Simulation summary

[DFT (r2SCAN)] Ta3O7F (space group Cmmm) (remark: has imaginary modes; without LO-TO splitting): highest Γ-point phonon frequency = 916 cm^-1
[DFT (r2SCAN)] Be2SnGeP4 (space group I-4) (remark: without LO-TO splitting): highest Γ-point phonon frequency = 594 cm^-1
[r2SCAN+U] Mg3Cr2O8 (space group C2221) (remark: without LO-TO splitting): highest Γ-point phonon frequency = 877 cm^-1
[DFT (r2SCAN)] titanium pyroarsenate (space group P2₁/c, no. 14) (remark: without LO-TO splitting): highest Γ-point phonon frequency = 1000 cm^-1
[DFT (r2SCAN)] Ca₂ZrTiO₆ (space group P2₁/c, no. 14) (remark: without LO-TO splitting): highest Γ-point phonon frequency = 789 cm^-1
[DFT (r2SCAN)] ZnP₂S₆ (space group C2/c, no. 15) (remark: without LO-TO splitting): highest Γ-point phonon frequency = 643 cm^-1
[DFT (r2SCAN)] D019 MoIr₃ (remark: without LO-TO splitting): highest Γ-point phonon frequency = 217 cm^-1
[r2SCAN+rVV10] Cs2Sr2BiSb (space group P4mm) (remark: without LO-TO splitting): highest Γ-point phonon frequency = 137 cm^-1
[DFT (r2SCAN)] MnScInS₄ (space group Imma, no. 74) (remark: without LO-TO splitting): highest Γ-point phonon frequency = 362 cm^-1
[r2SCAN+rVV10] C₆H₄N₁₀S₂Zn (space group C2/c, no. 15) (remark: without LO-TO splitting): highest Γ-point phonon frequency = 3266 cm^-1
[DFT (r2SCAN)] ZrGa₂ (space group Cmmm, no. 65) (remark: without LO-TO splitting): highest Γ-point phonon frequency = 245 cm^-1
[r2SCAN+U] CoSn(BO3)2 (space group R-3) (remark: without LO-TO splitting): highest Γ-point phonon frequency = 1242 cm^-1
[DFT (r2SCAN)] Al₂Si₂O₇ (space group C2/c, no. 15) (remark: without LO-TO splitting): highest Γ-point phonon frequency = 1130 cm^-1
[DFT (r2SCAN)] Cu₂As (space group P4/nmm, no. 129) (remark: without LO-TO splitting): highest Γ-point phonon frequency = 231 cm^-1
[r2SCAN+U] BaMo₂O₂(P₂O₇)₂ (space group P2₁/c, no. 14) (remark: without LO-TO splitting): highest Γ-point phonon frequency = 1240 cm^-1
[r2SCAN+rVV10] CsDyCdTe₃ (space group Cmcm, no. 63) (remark: without LO-TO splitting): highest Γ-point phonon frequency = 169 cm^-1
[r2SCAN+U] Li₂VF₆ (space group P4₂/mnm, no. 136) (remark: without LO-TO splitting): highest Γ-point phonon frequency = 694 cm^-1
[r2SCAN+rVV10] Bi₃AsS₆ (space group Cmc2₁, no. 36) (remark: without LO-TO splitting): highest Γ-point phonon frequency = 350 cm^-1
[r2SCAN+rVV10] Hg₂GeSiAs₄ (space group I-4, no. 82) (remark: without LO-TO splitting): highest Γ-point phonon frequency = 373 cm^-1
[DFT (r2SCAN)] La₅O₄F₇ (space group C2, no. 5) (remark: has imaginary modes; without LO-TO splitting): highest Γ-point phonon frequency = 530 cm^-1
[r2SCAN+rVV10] KPrGeSe₄ (space group P2₁, no. 4) (remark: without LO-TO splitting): highest Γ-point phonon frequency = 304 cm^-1
[r2SCAN+U] Gd2Mo2O7 (space group I41/a) (remark: without LO-TO splitting): highest Γ-point phonon frequency = 725 cm^-1
[r2SCAN+U] BiMg₂MnO₆ (space group Cmcm, no. 63) (remark: has imaginary modes; without LO-TO splitting): highest Γ-point phonon frequency = 911 cm^-1
[DFT (r2SCAN)] NbSbO₅ (space group C2/c, no. 15) (remark: without LO-TO splitting): highest Γ-point phonon frequency = 912 cm^-1
[DFT (r2SCAN)] Ba₃TiSn₂O₉ (space group P-3m1, no. 164) (remark: without LO-TO splitting): highest Γ-point phonon frequency = 750 cm^-1
[DFT (r2SCAN)] Dy₄Rh₇Ge₆ (space group Im-3m, no. 229) (remark: without LO-TO splitting): highest Γ-point phonon frequency = 254 cm^-1
[PBEsol+U] NaBa₃IrO₆ (space group R-3c, no. 167) (remark: without LO-TO splitting): highest Γ-point phonon frequency = 619 cm^-1
[DFT (r2SCAN)] germanium dioxide (space group C2, no. 5) (remark: without LO-TO splitting): highest Γ-point phonon frequency = 972 cm^-1 [expt.: GeO2 (rutile-type, P42/mnm): highest zone-centre phonon = 873 cm⁻¹ (300 K, micro-Raman spectroscopy)]
[r2SCAN+rVV10] C₁₃H₉MnNO₅ (space group Imma, no. 74) (remark: has imaginary modes; without LO-TO splitting): highest Γ-point phonon frequency = 3267 cm^-1
[DFT (r2SCAN)] CuZnF₄ (space group C2/c, no. 15) (remark: without LO-TO splitting): highest Γ-point phonon frequency = 533 cm^-1
[r2SCAN+U] ZnNiPtO4 (space group Imma) (remark: without LO-TO splitting): highest Γ-point phonon frequency = 637 cm^-1
[DFT (r2SCAN)] YScSi₄CN₆ (space group P6₃mc, no. 186) (remark: has imaginary modes; without LO-TO splitting): highest Γ-point phonon frequency = 993 cm^-1